Calculated properties

- ordered Hf0.5Zr0.5O2 (Pmmn): PBEsol (remark: without LO-TO splitting) highest phonon wavenumber at q = 0 (without LO–TO splitting) 663 cm-1
- zinc monoxide (ZnO) (P4/mmm): rev-vdW-DF2 crystallographic density D_x 4.682 g/cm³, average nearest-neighbour interatomic distance 2.009 angstrom, cell length a 2.841 angstrom, unit-cell parameter c 3.577 angstrom, ⟨d⟩ from the Zn site to its 4 NNs 2.009 angstrom; vs measured: ZnO (zincite, P63mc): density = 5.606 g/cm³
- ordered Zr0.75Hf0.25O2 (Amm2): PBE formation enthalpy -3.4 eV atom⁻¹
- VSn2S6 (P-3m1), at 2 GPa: rev-vdW-DF2 (remark: doubtful: the average over energy may be far from the value at the Fermi level itself, and can even change the other way) density of states within about 0.2 eV of the Fermi energy 0.310 states/eV per atom
- InGa2Al3Sb6 (P31m): PBE (remark: doubtful: the gap is so narrow that the bands may be inverted) average electron effective mass 0.03 m0
- GeZr2O6 (C222): MACE-MPA-0 (machine-learned potential) volume 23 Å^3/atom
- Ti2NbWCo8 (Pmm2): SevenNet-l3i5 (machine-learned potential) (remark: without LO-TO splitting) highest phonon wavenumber at q = 0 (without LO–TO splitting) 346 cm-1
- ZrTiNbN3 (Imm2), -1.5% uniaxial strain along [100]: PBE cell length a 3.074 angstrom, b 4.438 angstrom, unit-cell parameter c 9.495 angstrom, crystallographic density D_x 7.024 g/cm³, average nearest-neighbour interatomic distance 2.169 angstrom, minimum distance from Ti to its nearest neighbors 2.115 angstrom
- ScCrH2 (Pmmm), +1% uniaxial strain along [001]: PBEsol density of states within about 0.2 eV of the Fermi energy 0.441 states/eV per atom, ⟨v_F⟩ 3.140 10⁵ m/s, spin polarization near E_F -11.20 %, largest on-site spin moment 1.719 μB, E(ε) − E(0) 0.429 meV atom⁻¹, uniaxial stress σ (positive in tension) 1.030 GPa
- B20 cobalt monosilicide: GFN1-xTB (tight binding) volume 11 Å^3/atom
- zinc-blende boron monophosphide: LDA volume 11 Å^3/atom; vs measured: volume = 11.68 Å³/atom (diffraction)
- Ru3Co (Imm2), +3% uniaxial strain along [010]: PBEsol density of states within about 0.2 eV of the Fermi energy 1.149 states/eV per atom, ⟨v_F⟩ 3.726 10⁵ m/s, largest on-site spin moment 0.011 μB, E(ε) − E(0) 18.34 meV atom⁻¹, uniaxial stress σ (positive in tension) 14.52 GPa
- Ba2CaAs2 (Cmc2_1), +3.6% biaxial strain in the (001) plane: HSE06@PBE calculated energy band gap 1.5 eV
- Na2HCl (R-3m), +1% biaxial strain in the (10-10) plane: PBE static relative permittivity 11
- Y2ScInN4 (P2/m): LDA formation enthalpy -1.6 eV atom⁻¹
- ordered Hf0.25Ti0.75O2 (Immm), +2.25% biaxial strain in the (001) plane, other dimensions held: AM05 (remark: doubtful) average electron effective mass 1.03 m0
- moncheite (platinum ditelluride), -0.5% biaxial strain in the (10-10) plane: PBE (remark: without LO-TO splitting) highest phonon wavenumber at q = 0 (without LO–TO splitting) 163 cm-1
- TbSm2Mn2Ge3 (Cmcm): PBE (remark: 4f levels left out) calculated E_CBM − E_VBM over the mesh k-points only (may exceed the true E_g, taken as 0 if below 0.1 eV) 0.00 eV
- TiSi2N4 (I-42d), on the lattice of GeSi2N4: PBE calculated energy band gap 2.3 eV
- barium diiodide (BaI2) (P-3m1): PBE+D4 calculated min. direct gap 3.939 eV
- SrZrPd2Sb2 (R3m): PET-OMat-S (machine-learned potential) volume 25 Å^3/atom
- lead zirconate titanate 50/50 (Pb2ZrTiO6) (P4mm), -3.6% biaxial strain in the (110) plane: PET-MAD-S 1.6+D3(BJ) (machine-learned potential) E(ε) − E(0) 26.60 meV atom⁻¹, average in-plane stress (tensile positive) -9.824 GPa
- NaAsF6 (Fm-3m): PBEsol Voigt–Reuss–Hill shear modulus 8.40 GPa, VRH-averaged elastic modulus E 22.22 GPa, elastic stiffness coefficient c11 51.22 GPa, elastic stiffness coefficient c12 5.79 GPa, elastic stiffness coefficient c44 3.66 GPa
- Th2Al (I4/mcm): PBEsol (remark: without LO-TO splitting) highest phonon wavenumber at q = 0 (without LO–TO splitting) 277 cm-1